crystal  space group  system  measured  functional  remark  result
V2O5  I4/mmm, #139  at 10 GPa  V2O5 (Pmmn) at ambient pressure: volume = 12.80 Å³/atom (292 K, diffraction)  r2SCAN  -  volume 14.3 Å³/atom
LuCuNBr  P3m1, #156  constrained to the LuCuNI lattice  -  PET-OMat-S (machine-learned potential)  without LO-TO splitting  highest zone-center phonon frequency 575 cm-1
fluorite-type CoSi2  -  -  -  AM05  without LO-TO splitting  highest zone-center phonon frequency 350 cm-1
LiCuIn2Se4  I-4  -2.4% biaxial strain in the (001) plane  -  PET-OMAD-S (machine-learned potential)  without LO-TO splitting  highest zone-center phonon frequency 385 cm-1
NaLaZr2O6  Imm2, #44  (001) in-plane biaxial strain of +3.6%  -  SevenNet-0 (machine-learned potential)  -  lowest optical phonon at the zone centre (negative if imaginary) -44.09 cm⁻¹
WMoO5  Amm2, #38  -  -  PBEsol  -  volume 13.1 Å³/atom
AlB3N4  C2/m, #12  -  -  r2SCAN+D3(BJ)  -  volume 9.7 Å³/atom
ScIn3O6  Cm, #8  -  -  PBEsol  -  mean distance from the In site to its first shell of neighbours 2.144 Å
ordered W0.75Mo0.25Si2  C2/m, #12  -  -  PBEsol  -  density of states within about 0.4 eV of the Fermi level 0.127 states/eV per atom
GaBNSb  R3m, #160  at 6 GPa  -  PET-MAD-S 1.6 (machine-learned potential)  -  volume 14.4 Å³/atom
ordered HfS1.2Se0.8  Cm, #8  (001) in-plane biaxial strain of -1%  -  SevenNet-0+D3(BJ) (machine-learned potential)  -  energy relative to the unstrained cell 1.987 meV/atom; mean in-plane stress, positive in tension -1.441 GPa
MgCdTi4O8  F-43m, #216  -  -  rSCAN  doubtful: it includes the strain energy of another functional's geometry  formation energy -2.89 eV/atom
SnSSe  -  sheet, +0.75% in-plane uniaxial strain perpendicular to the shortest lattice vector  -  PBE  -  transverse strain in the plane -0.178 %
3C-SiC  F-43m, #216  -  electron mass = 0.31 m_e (zincblende)  LDA (VWN)  -  mean electron effective mass 0.30 m_e
TiSi2O6  C222  at 4 GPa  -  PBE  doubtful  mean distance from the Ti site to its 4 nearest neighbours 1.800 Å
wurtzite AlSb  -  (11-20) in-plane biaxial strain of -0.5%  -  WC  -  energy relative to the unstrained cell 0.501 meV/atom; mean in-plane stress, positive in tension -0.550 GPa
hcp Zn  P6_3/mmc, #194  at 15 GPa  Zn (P63/mmc) at ambient pressure: a = 2.665, c = 4.947 Å (293 K); Zn (hcp, P63/mmc) at ambient pressure: density = 7133 kg/m³ (298 K)  r2SCAN  -  lattice constant a 2.609 Å; lattice constant c 4.248 Å; density 8.671 g/cm³; mean distance to the nearest neighbour 2.604 Å; shortest distance from Zn to its first shell of neighbours 2.604 Å; longest distance from Zn to its first shell of neighbours 2.604 Å
WSi  P-6m2  -  -  PBE  -  volume 15.1 Å³/atom
GeS2  Ibam, #72  +2.4% biaxial strain in (001), no Poisson relaxation  -  HSE06+D3(BJ)  -  computed smallest direct gap 3.289 eV
LaEuAl8  Cmmm, #65  -  -  PET-OMat-S (machine-learned potential)  -  bulk modulus 64 GPa
PtZnSeTe  P4/mmm, #123  -  -  PBEsol  -  volume 19.8 Å³/atom
Ta2NbN3  Cm  +2% biaxial strain in the (001) plane  -  PBEsol  -  volume 11.0 Å³/atom
ScPb2SbO6  P4/mmm, #123  (100) in-plane biaxial strain of +1.2%  -  r2SCAN  -  volume 13.6 Å³/atom
Nb3W3C5  Cm, #8  -  -  TPSS  -  density of states within about 0.4 eV of the Fermi level 0.415 states/eV per atom
ZnAl  R-3m, #166  -  -  r2SCAN  -  lowest optical phonon at the zone centre (negative if imaginary) 136.5 cm⁻¹
Sc2AlN3  P-3m1, #164  17% unlike-species pairs, P3m1 ordering  -  LDA  doubtful: the gap is so narrow that the bands may be crossed or inverted  computed band gap 0.07 eV
W2Mo2Se3Te5  P3m1  -0.8% biaxial strain in the (0001) plane  -  LDA  -  mean electron effective mass 0.70 m_e
PtPd2  I4/mmm  -  -  LAK  -  computed band gap 0.00 eV
Cd2Zn3S4Se  R3m, #160  -  -  r2SCAN  -  volume 22.5 Å³/atom
ordered In0.6Al0.4As  R3m, #160  (0001) in-plane biaxial strain of -1%  -  PET-OMAD-S+D3(BJ) (machine-learned potential)  -  energy relative to the unstrained cell 1.900 meV/atom; mean in-plane stress, positive in tension -1.250 GPa
pre-perovskite PbTiO3  -  -  -  PBEsol+U  -  mean electron effective mass 2.32 m_e
ordered W0.5Mo0.5Se2  P-6m2, #187  +2% biaxial strain in (0001), no Poisson relaxation  unstrained W0.5Mo0.5Se2 (alloy, P63/mmc): smallest direct gap = 1.6 eV (80 K, reflectance)  HSE06@PBE  -  computed smallest direct gap 1.756 eV